Compound  Symmetry  System  Functional  Remark  Result  measured
Pb3Cd2Sn3S8  Cm, monoclinic  -  B1WC  doubtful  calculated smallest direct gap 0.578 eV  -
PbIn2Te4  I422, tetragonal  -  SCAN  -  electron effective mass 0.15 electron masses  -
InGaAl4Bi4P2  Cm, monoclinic  -  r2SCAN meta-GGA  -  mean distance from the Bi site to its 4 nearest neighbours 2.740 Å  -
MnAl4  I4/m, tetragonal  -  DFT (PBEsol)  -  lattice constant a 6.227 Å; lattice constant c 3.646 Å; density 3.826 g/cm³; mean distance to the nearest neighbour 2.633 Å  MnAl4 (phase not stated): density 3.624 g/cm³ (X-ray)
C5H5FAtN  P21/m, monoclinic  -  rVV10  without LO-TO splitting  highest zone-center phonon 3165 cm⁻¹  -
Re2AlGaSi2  I-4m2, tetragonal  -  r2SCAN meta-GGA  -  energy relative to the P4mm order 4.442 meV/atom  -
Ti2Ta2Nb2C3  C2/m  -1.5% uniaxial strain along [100]  r2SCAN meta-GGA  -  density of states within about 0.2 eV of the Fermi level 0.423 states/eV per atom; energy relative to the unstrained cell 1.159 meV/atom; uniaxial stress, positive in tension -1.966 GPa  -
Sc3InGa2Al4As10  C2  -  r2SCAN meta-GGA  -  electron effective mass 0.40 electron masses  -
SnMoS4  Cm, monoclinic  with the lattice vectors of SnMoSe4  SCAN+rVV10  -  calculated band gap 0.00 eV  -
Ti2FeIr2CuGa2  P-4m2, tetragonal  67% unlike-species pairs, P-4m2 ordering  PET-OMat-S (machine-learned potential)  -  energy relative to the P-4m2 order with 100% unlike pairs 35.05 meV/atom  -
Li6UO6  R-3m  -  r2SCAN meta-GGA  -  static dielectric constant 6.6  -
Ba3Lu2Se6  I4/mmm  -  vdW-DF-C09  -  volume 32.1 Å³ per atom  -
C18H8N4O2  C2/m, monoclinic  at p = 4 GPa  vdW-DF3-opt2  -  hole mass (harmonic mean over directions) 1.571 m_e  -
A15 wolfram  -  -1% uniaxial strain parallel to [111]  DFT (PBEsol)  -  calculated band gap 0.00 eV  unstrained W (β, Pm-3n): band gap 0 eV (a metal, no gap)
Na4Y2ScInS8  C2/m  +2% biaxial strain in the (100) plane  r2SCAN meta-GGA  -  volume 22.2 Å³ per atom  -
Hf2TaW6  C2/m, monoclinic  -  HSE12  -  calculated band gap 0.00 eV  -
SrAl2O4 (strontium monoaluminate)  P21, monoclinic  -1.5% equibiaxial strain in (100), other strain components zero  DFT (PBEsol)  -  electron effective mass 0.41 electron masses  -
La2Pd2Ag  Cmmm, orthorhombic  biaxially strained by -1% in the (001) plane  DFT (PBEsol)  -  volume 23.3 Å³ per atom  -
PtWS4  C2/m, monoclinic  -  r2SCAN+rVV10  -  formation energy -0.45 eV per atom  -
HF3  P21/m, monoclinic  -  rev-vdW-DF2  doubtful  volume 12.0 Å³ per atom  -
AgSb2S4  R-3m, rhombohedral  -  SCAN+rVV10  -  calculated band gap 0.00 eV  -
Ta2Sn  I4/mmm, tetragonal  -  HSE06 hybrid DFT  -  density of states within about 0.2 eV of the Fermi level 0.319 states/eV per atom; mean Fermi velocity 6.393 10⁵ m/s; shear modulus (Hill average) 96.59 GPa; Young's modulus (Hill average) 246.0 GPa; elastic constant C11 272.1 GPa; elastic constant C12 146.2 GPa  -
Pb5Ge4Si7  Pm  on the lattice of Sn5Ge4Si7  N12  -  calculated band gap 0.00 eV  -
TaNbAu8  P4/m  -  DFT (PBEsol)  -  calculated band gap 0.00 eV  -
VAu  Pm-3m, cubic  -  r2SCAN meta-GGA  -  bulk modulus 148 GPa  -
galena (lead monosulfide)  -  biaxially strained by +1% in the (110) plane  PET-MAD-S 1.6 (machine-learned potential)  -  lowest optical phonon at the zone centre (negative if imaginary) 55.41 cm⁻¹  -
LiTiRhSn  F-43m, cubic  -  RPA@r2SCAN  doubtful: it includes the strain energy of another functional's geometry  formation energy -0.72 eV per atom  -
Sn4S3Se  Amm2, orthorhombic  at p = 1.5 GPa  PBE0  -  calculated band gap 1.02 eV  SnS0.75Se0.25 (alloy, orthorhombic, Pnma): smallest direct gap 1.2 eV (film, UV-Vis transmission)
YRu2Hg3  P6/mmm, hexagonal  -  rev-vdW-DF2  -  magnetic moment 0.26 μB per atom  -
Fe7Co  Pmmm, orthorhombic  -  DFT (PBEsol)  -  density of states within about 0.2 eV of the Fermi level 0.872 states/eV per atom; spin polarisation near the Fermi level 33.08 %; shear modulus (Hill average) 102.3 GPa; Young's modulus (Hill average) 264.4 GPa; largest spin moment on one atom 2.526 μB; Poisson's ratio (Hill average) 0.292  -
Zr3TaGa2C2  P-3m1, trigonal  -  PET-OMat-S (machine-learned potential)  -  shear modulus (Hill average) 83.82 GPa; Young's modulus (Hill average) 207.5 GPa; elastic constant C11 250.8 GPa; elastic constant C12 82.45 GPa; elastic constant C13 76.76 GPa; elastic constant C33 217.3 GPa  -
W3MoO12  I4mm, tetragonal  biaxially strained by +2% in the (110) plane  PBE0  -  calculated band gap 2.13 eV  -